With PBEsol, we obtain for the (10-10) surface plane of Zn3S2Se in P31m, #157 (11.5 Å thick layer) a computed band gap of 2.3 eV. With PBEsol, we obtain for SnO2 in P42/nmc a computed band gap of 0.9 eV. In experiments on SnO2 (rutile, P42/mnm), the band gap is 3.8 eV (powder, UV-vis-NIR diffuse reflectance). Calculations on Zn6TeS5 in P31m, #157 with HSE06 yield a computed band gap of 2.8 eV. Calculations on RbCd4P2Bi in C2/m, #12 with PBEsol yield a computed band gap of 0.0 eV.